Simulation summary

BaLaFeTiO6 in I-4; PBEsol (remark: not the ground state); max. atomic spin moment m$_s$ 3.915 μB; median optical excitation energy 5.227 eV
CdMnS$_2$ in Cm, monoclinic, -0.5% equibiaxial strain in (100); LDA; max. atomic spin moment m$_s$ 4.250 μB
monoclinic NaNiO$_2$; r2SCAN; max. atomic spin moment m$_s$ 0.848 μB; vs experimental value: ordered moment 1 μB (monoclinic Jahn-Teller distorted layered structure, powder, for Ni, neutron diffraction)
CdCuMg2O4 in Pmm2; r2SCAN+rVV10; max. atomic spin moment m$_s$ 0.622 μB; median optical excitation energy 6.200 eV
SrCoF4 in Cmcm; HSE06; max. atomic spin moment m$_s$ 2.785 μB
rhombohedral LaFeO$_3$, [11$\bar{2}$0] axis strained by +2%, remaining dimensions unchanged; PBEsol; max. atomic spin moment m$_s$ 2.506 μB; vs experimental value: unstrained LaFeO3 (Pnma): ordered moment 4.65 μB (for Fe, 43 K, neutron powder diffraction)
BaFeS2O8 in P-3m1, -1.5% uniaxial strain along [0001]; r2SCAN; max. atomic spin moment m$_s$ 3.593 μB; total energy per atom referenced to zero strain 0.606 meV/atom; uniaxial stress (+ tensile, − compressive) -0.897 GPa
MoClI$_3$ in P6$_3$mc, hexagonal; LDA; max. atomic spin moment m$_s$ 1.399 μB